First-principles data

Crystal  Space group  System  Functional  Remark  Result  expt.
Rb4BeAsP  No. 1  -  r²SCAN+D3(BJ)-ATM  doubtful  hole mass (harmonic mean over directions) 1.975 m_e  -
La8As4Sb3P  No. 139  -  DFT (r2SCAN)  -  volume 31.6 Å³/atom  -
sulfur(VI) oxide (SO3)  No. 14  +6.75% shear strain between [001] and [010]  DFT (LDA)  -  hole mass (harmonic mean over directions) 3.593 m_e  -
francium zirconium hydride Fr2ZrH6  No. 164  -  hybrid DFT (HSE06)  -  calculated smallest direct gap 2.794 eV; shear modulus (Hill average) 7.04 GPa; Young's modulus (Hill average) 17.47 GPa; elastic constant C11 25.98 GPa; elastic constant C12 8.74 GPa; elastic constant C13 5.91 GPa  -
Mg6SnO8  Fm-3m  -1.5% biaxial strain in the (001) plane  hybrid DFT (HSE06)  -  volume 10.2 Å³/atom  -
Y2MnCo3 intermetallic  No. 166  -  MS2  -  density of states within about 0.2 eV of the Fermi level 0.763 states/eV per atom; spin polarisation near the Fermi level -25.92 %; largest spin moment on one atom 3.031 μB  -
Li2HgSnS2Se2  No. 42  -  DFT (r2SCAN)  -  elastic Debye temperature 207.6 K  -
potassium lithium thallium arsenide KLiTlAs  No. 160  -  DFT (LDA)  -  calculated band gap 0.47 eV  -
barium sodium phosphide BaNa6P  No. 166  -  WC  -  density of states within about 0.2 eV of the Fermi level 0.381 states/eV per atom  -
W6Mo3Cr3C7N5  No. 1  +1% biaxial strain in the (001) plane  hybrid DFT (HSE06)  -  density of states within about 0.4 eV of the Fermi level 0.268 states/eV per atom; energy relative to the unstrained cell 4.743 meV/atom; mean in-plane stress, positive in tension 7.886 GPa  -
lanthanum yttrium indium selenide LaY2In3Se6  No. 12  C2/m order with 56% unlike pairs  DFT (r2SCAN)  -  energy relative to the C2/m order with 67% unlike pairs -1.177 meV/atom  -
Co3Ni2  P4/mmm  -  optB88-vdW  -  density of states within about 0.2 eV of the Fermi level 1.164 states/eV per atom; spin polarisation near the Fermi level -73.66 %; largest spin moment on one atom 1.680 μB  -
zirconium indium sulfide Zr3In2S6  No. 12  -0.75% biaxial strain in the (010) plane  DFT (r2SCAN)  -  density of states within about 0.4 eV of the Fermi level 0.381 states/eV per atom; energy relative to the unstrained cell 0.882 meV/atom; mean in-plane stress, positive in tension -0.721 GPa  -
CoRuCuAl2 intermetallic  No. 99  +1.8% shear strain between [001] and [100]  HSE03  -  density of states within about 0.2 eV of the Fermi level 0.539 states/eV per atom  -
Sc2RuNi intermetallic  No. 225  -  DFT (PBEsol)  -  formation energy -0.55 eV/atom  -
NaCl-type cadmium monosulfide  -  -1.5% biaxial strain in the (110) plane  DFT (PBEsol)  -  volume 19.4 Å³/atom  unstrained CdS (F-43m): volume = 24.81 Å³/atom (diffraction)
La3AsS3  No. 11  -  PET-MAD-S 1.6 (machine-learned potential)  -  bulk modulus 59 GPa  -
Fe2NiSn3 intermetallic  No. 65  -  DFT (r2SCAN)  -  bulk modulus 83 GPa  -
Ti4Ru intermetallic  No. 87  -  SevenNet-0 (machine-learned potential)  -  volume 16.1 Å³/atom  -
Rh2CoIn intermetallic  No. 139  -  SevenNet-l3i5 (machine-learned potential)  doubtful: it relaxed to a cell whose proportions differ from the given one's by over 8%  lowest optical phonon at the zone centre (negative if imaginary) 82.17 cm⁻¹  -
HgCd3Se2Te2  R3m  -3% biaxial strain in the (10-10) plane, other dimensions held  SOGGA  -  energy relative to the unstrained cell 20.67 meV/atom; mean in-plane stress, positive in tension -3.591 GPa  -
TiNb3S4Se4  No. 156  at 6 GPa  r²SCAN+D3(BJ)  -  change in volume -9.806 %  -
zinc-blende gallium(III) antimonide  -  -2.4% biaxial strain in the (001) plane, other dimensions held  DFT (r2SCAN)  -  energy relative to the unstrained cell 14.07 meV/atom; mean in-plane stress, positive in tension -3.337 GPa  -
Mo2SSeTe2  No. 156  -  GW (G0W0@r²SCAN)  -  calculated smallest direct gap 0.545 eV  -